Simulation summary

Formula & Space group & System & Functional & Result & experimental value \\
\hline
B2Ta3 & P4/mbm, #127 & under biaxial strain of -3% in the (110) plane & r²SCAN & unit cell dimension a 6.160 Å; c-axis length 3.194 Å; theoretical density 15.49 g/cm³; ⟨dNN⟩ 2.214 Å; minimum first-shell coordination distance d_min of B 1.837 Å; first-shell B bond distance (max.) 1.938 Å & unstrained B2Ta3 (P4/mbm): density 15 g/cm³ (X-ray); unstrained B2Ta3 (U3Si2 type, P4/mbm): a = 6.184 Å \\
O8ScTa2V & P2, #3 & under biaxial strain of -3% in the (001) plane & r²SCAN & unit cell dimension a 4.582 Å; b 5.492 Å; c-axis length 5.231 Å; theoretical density 7.390 g/cm³; ⟨dNN⟩ 1.938 Å; minimum first-shell coordination distance d_min of O 1.874 Å & - \\
AsGa4NP2 & Cm, #8 & - & r²SCAN & unit cell dimension a 12.31 Å; b 3.735 Å; c-axis length 6.466 Å; theoretical density 4.882 g/cm³; ⟨dNN⟩ 2.176 Å; β angle of the conventional unit cell 100.5 ° & - \\
CuF6Sr2 & Cmce, #64 & -0.5% axial strain in the [100] direction & r²SCAN & unit cell dimension a 16.35 Å; b 5.732 Å; c-axis length 5.728 Å; theoretical density 4.365 g/cm³; ⟨dNN⟩ 2.147 Å; minimum first-shell coordination distance d_min of Cu 1.892 Å & CuF6Sr2 (Cmce): a = 16.446, b = 5.708, c = 5.708 Å (diffraction, on the paper's own axes); unstrained CuF6Sr2 (P-4b2): density 4.36 g/cm³ (X-ray density, X-ray powder diffraction) \\